{"formula": "K2AlTlTe4", "sg": "I-42m, #121", "xc": "DD-r²SCANH", "calculated band gap [eV]": 1.59}
{"formula": "ordered Sn0.25Si0.25Ge0.5", "sg": "Pmc21, #26", "xc": "PBEsol", "volume [Å³/atom]": 24.6}
{"formula": "In5Ga2Sb3As4", "sg": "R3m, #160", "case": "-3.6% uniaxial strain along [0001]", "xc": "CHGNet 0.3.0 (machine-learned potential)", "energy relative to the unstrained cell [meV/atom]": 2.296, "uniaxial stress, positive in tension [GPa]": -0.584}
{"formula": "Au2CuAl", "sg": "P4/mmm, #123", "xc": "PBEsol", "energy of formation [eV/atom]": -0.27}
{"formula": "FeNbF6", "sg": "Fm-3m", "xc": "PBEsol", "bulk modulus [GPa]": 86}
{"formula": "B2NP", "sg": "P-4m2, #115", "xc": "PBEsol", "transverse speed of sound in a polycrystal [km/s]": 8.078, "elastic Debye temperature [K]": 1294}
{"formula": "GaP", "sg": "Pa-3", "xc": "PET-MAD-S 1.6 (machine-learned potential)", "volume [Å³/atom]": 18.8, "experimental value": "GaP (F-43m): volume = 20.24 Å³/atom (diffraction)"}
{"formula": "TeS", "sg": "P63mc, #186", "xc": "r2SCAN", "volume [Å³/atom]": 39.8}
{"formula": "ordered Ta0.5Nb0.5C", "sg": "I41/amd, #141", "xc": "PBEsol", "remark": "without LO-TO splitting", "top optical phonon [cm-1]": 625}
{"formula": "3R-YCuO2", "xc": "PBEsol", "remark": "without LO-TO splitting", "top optical phonon [cm-1]": 675}
{"formula": "MgCd2Hg2Te5", "sg": "Imm2", "xc": "HSE06", "energy of formation [eV/atom]": -0.56}
{"formula": "BeCu2GeTe3Se", "sg": "P1", "xc": "PET-OMat-S (machine-learned potential)", "shear modulus (Hill average) [GPa]": 26.57, "Young's modulus (Hill average) [GPa]": 68.40, "highest zone-centre vibration of the computed cell [cm⁻¹]": 447.1, "energy of mixing from BeCu2GeTe4 and BeCu2GeSe4 in the I-4 structure [meV/atom]": 9.643, "Poisson's ratio (Hill average)": 0.287, "longitudinal speed of sound in a polycrystal [km/s]": 3.979}
{"formula": "In2BiSbS6", "sg": "Pmn21", "case": "+1.5% biaxial strain in the (100) plane, other dimensions held", "xc": "MACE-MPA-0 (machine-learned potential)", "lowest optical phonon at the zone centre (negative if imaginary) [cm⁻¹]": 11.34}
{"formula": "CsK2Au3Br6", "sg": "C2/m, #12", "xc": "r2SCAN", "energy of formation [eV/atom]": -1.12}
{"formula": "CdHg2Zn3Te6", "sg": "P3m1, #156", "xc": "PBEsol", "volume [Å³/atom]": 31.1}
{"formula": "Cu2AlBSe4", "sg": "I-4", "xc": "HSE12s", "calculated smallest direct gap [eV]": 2.786}
{"formula": "TiTaW4", "sg": "Cmmm, #65", "xc": "WC", "calculated band gap [eV]": 0.00}
{"formula": "KBa2ReO6", "sg": "Fm-3m, #225", "xc": "HSE06", "volume [Å³/atom]": 16.1}
{"formula": "Ti6Al3C2N", "sg": "Cm", "xc": "r2SCAN", "remark": "without LO-TO splitting", "top optical phonon [cm-1]": 687}
{"formula": "Ca4NiPt3Ga2", "sg": "Cm, #8", "xc": "PET-OMat-S (machine-learned potential)", "shear modulus (Hill average) [GPa]": 33.12, "Young's modulus (Hill average) [GPa]": 86.60, "highest zone-centre vibration of the computed cell [cm⁻¹]": 229.2, "energy of mixing from Ca2Ni2Ga and Ca2Pt2Ga in the Immm structure [meV/atom]": -8.176, "Poisson's ratio (Hill average)": 0.307, "longitudinal speed of sound in a polycrystal [km/s]": 4.010}
{"formula": "MgSnSe3", "sg": "R-3, #148", "xc": "MS-PBEl", "calculated band gap [eV]": 0.46}
{"formula": "AlCl2I", "sg": "C2/m", "xc": "GW (G0W0 from PBE)", "calculated smallest direct gap [eV]": 6.405}
{"formula": "In2Al3P5", "sg": "I-4m2", "case": "at 1 GPa", "xc": "HSE06", "volume [Å³/atom]": 22.2}
{"formula": "Ga2Al2N3P", "sg": "Cmm2, #35", "xc": "mBEEF", "energy of formation [eV/atom]": -0.74}
{"formula": "Mg4Zn3Ga", "sg": "P4/mmm, #123", "xc": "r²SCAN+SOC", "density of states within about 0.2 eV of the Fermi level [states/eV per atom]": 0.317}
{"formula": "NbRuGe", "sg": "P-6m2", "xc": "HSE06", "energy of formation [eV/atom]": -0.53}
{"formula": "SrCaAu2Sb2", "sg": "Cm", "xc": "SOGGA11", "density of states within about 0.4 eV of the Fermi level [states/eV per atom]": 0.270}
{"formula": "Mg2LiAlSe4", "sg": "Cm", "xc": "PBEsol", "mean electron mass [m_e]": 0.25}
{"formula": "TlSbS3", "sg": "Cmc21", "xc": "r²SCAN+D3(BJ)", "energy of formation [eV/atom]": -0.28}
{"formula": "Cu2In", "sg": "R3m, #160", "xc": "HSE06", "calculated band gap [eV]": 0.00}
{"formula": "CO2", "sg": "P42/mnm", "case": "at 6 GPa", "xc": "PET-MAD-S 1.6+D3(BJ) (machine-learned potential)", "volume [Å³/atom]": 10.8, "experimental value": "CO2 (Pa-3) at ambient pressure: volume = 14.82 Å³/atom (150 K, diffraction)"}
{"formula": "ordered In0.2Al0.8Sb0.2As0.8", "sg": "Imm2, #44", "xc": "AM05", "volume [Å³/atom]": 25.2}